Simulation summary

Calculations on a free-standing 2D crystal of TiMoTe$_4$ with r2SCAN+SOC yield a density of states N(E) averaged over approximately E$_F$ ± 0.2 eV of 0.615 states/eV per atom.
Calculations on Al$_3$P$_2$As in P3m1 with DFT-PBEsol yield a CBM effective mass of 0.32 mₑ.
Experimentally, AlSb (F-43m) has an electronic permittivity of 10.24 and a refractive index of 3.18. Calculations on cubic aluminium antimonide with DFT-PBE (remark: doubtful) yield a ⟨ε$_∞$⟩ of 12.06 and a zero-frequency electronic refractive index (directional average) of 3.473.
Calculations on PdAuSn8 in C222 with DFT-PBEsol yield an atomic volume of 24.2 A^3/atom.
With revPBE+D3, we obtain for Cd$_2$AsI in P3m1 (applied [0001]–[1$\bar{1}$00] shear of +1.5%) (remark: doubtful: the gap is so narrow that the bands may be crossed or inverted) a calculated minimum direct band gap of 0.059 eV.
Calculations on a free-standing 2D crystal of Bi$_5$SbS$_9$ with DFT-PBE yield a calculated band gap E$_g$ of 0.89 eV.
With PET-OMat-S (machine-learned potential), we obtain for CoAgAl$_2$ in P4/mmm (ε$_{biax}$ = -2.4% in the (001) plane) an energy relative to the unstrained structure of 4.402 meV per atom and an average in-plane stress (σ$_{xx}$ + σ$_{yy}$)/2 (tensile > 0) of -2.585 GPa.
Calculations on InGaNSb in R3m (+2.4% biaxial strain in the (10-10) plane) with DFT-PBE yield a lattice parameter c of 20.52 Å, a theoretical density of 5.779 g/cm^3, an average nearest-neighbour interatomic distance of 2.214 Å, a shortest N–neighbor distance in the first coordination shell of 1.956 Å, a d$_{max}$ from N to its first coordination shell of 1.956 Å and a strain along the (10$\bar{1}$0) plane normal of -2.449 %.
With PBE+U, we obtain for Cd$_3$Be$_2$S$_5$ in R3m a hole effective mass (harmonic mean over directions) of 0.477 mₑ.
Calculations on Zn5SSe3Te in Imm2 (+0.8% biaxial strain in the (001) plane) with DFT-PBE yield an energy relative to the unstrained structure of 0.689 meV per atom and an average in-plane stress (σ$_{xx}$ + σ$_{yy}$)/2 (tensile > 0) of 0.575 GPa.
With PW91, we obtain for cubic perovskite strontium zirconium trioxide (under 7.5 GPa pressure) a CBM effective mass of 0.49 mₑ.
Calculations on ordered In$_{0.5}$Al$_{1.5}$O$_3$ in R3 ((0001)-plane biaxial strain: +2.4%, cell clamped out of plane) with DFT-PBEsol yield an average in-plane stress (σ$_{xx}$ + σ$_{yy}$)/2 (tensile > 0) of 12.23 GPa.
Calculations on CoCuAl in I4mm with PET-OMat-S (machine-learned potential) (remark: without LO-TO splitting) yield a top zone-centre optical mode of 312 cm^-1.
With PW91, we obtain for zinc metasilicate in C2/m ([010] axis strained uniaxially by -2.25%) (remark: doubtful) a hole effective mass (harmonic mean over directions) of 1.106 mₑ.
With DFT-PBEsol, we obtain for RuIr$_3$Si$_8$ in C2/m an atomic volume of 15.2 A^3/atom.
With DFT-PBEsol, we obtain for GeSiN$_2$O in P2$_1$ (+2% uniaxial deformation along [010], cell otherwise fixed) an average nearest-neighbour interatomic distance of 1.711 Å and a shortest O–neighbor distance in the first coordination shell of 1.644 Å.
With rigid-ion Morse (force field), we obtain for cubic barium zirconium oxide in Pm$\bar{3}$m (ε$_{biax}$ = +1% in the (111) plane) an energy relative to the unstrained structure of 2.792 meV per atom and an average in-plane stress (σ$_{xx}$ + σ$_{yy}$)/2 (tensile > 0) of 2.995 GPa.
Calculations on Mg3PSb in P3m1 (at 6 GPa) with DFT-PBEsol (remark: doubtful) yield a ⟨ε$_∞$⟩ of 11.80 and a zero-frequency electronic refractive index (directional average) of 3.435.
With DFT-PBEsol, we obtain for a 2D sheet of Ta4ReS10 a work function φ of 5.75 eV.
Calculations on RuNiGe$_4$ in R$\bar{3}$m with WC yield an atomic volume of 16.3 A^3/atom.
Measurements on Mo (Im-3m) find a volume of 15.59 Å³/atom (diffraction). With DFT-PBE, we obtain for fcc molybdenum an atomic volume of 16.0 A^3/atom.
Calculations on YSc$_3$In$_3$N$_7$ in I4mm (applied [110]–[001] shear of +1.8%) with DFT-PBE (remark: doubtful: the gap is so narrow that the bands may be inverted) yield a CBM effective mass of 0.23 mₑ.
Calculations on CdHgZn$_2$Te$_4$ in I$\bar{4}$ ([110] axis strained uniaxially by +0.75%) with PET-OMat-S (machine-learned potential) yield an energy relative to the unstrained structure of 0.303 meV per atom and a σ (uniaxial, tension positive) of 0.374 GPa.
With DFT-PBEsol, we obtain for In2GaBSb4 in Pm a theoretical density of 5.870 g/cm^3, an average nearest-neighbour interatomic distance of 2.513 Å, an a-axis lattice constant of 6.128 Å, a unit cell dimension b of 4.257 Å, a lattice parameter c of 8.646 Å and a cell angle beta (conventional cell) of 90.01 deg.